Within r2SCAN, a neutral V_Cu center in stannite-type ZnCu2SiTe4 is found to have a change in net spin moment caused by a single vacancy of 0.00 μ_B. Within r2SCAN, TaTeS [P2/m] is found to have a magnetic moment of 0.00 Bohr magnetons per atom. MoSi2-type Hf2Cu [I4/mmm] was studied in r2SCAN, where its magnetic moment equals 0.00 Bohr magnetons per atom. Within r2SCAN, Hf2Be17 [R-3m] is found to have a shear modulus μ of 157 GPa and a modulus of elasticity of 338 GPa. ReB2-type MnB2 was studied in r2SCAN, where its shear modulus μ equals 239 GPa and its modulus of elasticity equals 549 GPa. Within r2SCAN, RbO3 [P21] is found to have a V/N of 17.6 Å³ per atom. Within r2SCAN+rVV10, CrOBr [Pmmn] is found to have a V/N of 17.3 Å³ per atom. Experimentally, CrOBr (Pmmn) has a volume of 17.40 Å³/atom (diffraction). Ti15CrN16 [Im-3m] was studied in r2SCAN, where its shear modulus μ equals 201 GPa and its modulus of elasticity equals 491 GPa. RhZr7Ge8O32 [I-4] was studied in r2SCAN, where its formation enthalpy equals -2.55 eV atom⁻¹. Within HSE06, as a correction to r2SCAN+rVV10, the (110) surface of GaMg2CuSe4 [I-42m] is found to have an ionization energy of the lowest-energy surface (HSE06) of 6.16 eV and a depth of the HSE06 conduction band minimum below the vacuum level of 3.75 eV. ZnCd2S3 [Imm2] was studied in the study of doping limits (r2SCAN, against HSE06's band edges), where its depth of the n-type pinning level below the bottom of the conduction band equals -0.61 eV, its p-type Fermi-level pinning energy above the valence-band maximum equals -0.07 eV and its higher of the two doping limits, each measured into the gap from its band edge equals -0.07 eV. Within r2SCAN, NbRu3 [P63/mmc] is found to have a magnetic moment of 0.00 Bohr magnetons per atom. Interstitial Li in Pb8Zr5Ti3O24 [Pm] was studied in the study of a defect in HSE06 (in r2SCAN's lattice), where its donor level below the CBM (HSE06) equals 0.60 eV and its deepest defect transition level measured from the nearer of the VBM and CBM (HSE06) equals 0.60 eV. Within HSE06+D3, Y12BiIn11S36 [Pm] is found to have a magnetic moment of 0.00 Bohr magnetons per atom. The (102) surface of Ga4Rh5Fe [P4/mmm] was studied in r2SCAN+rVV10, where its surface energy γ equals 2.30 J m⁻². Rh2NdAs [Cmcm] was studied in r2SCAN, where its V/N equals 18.9 Å³ per atom.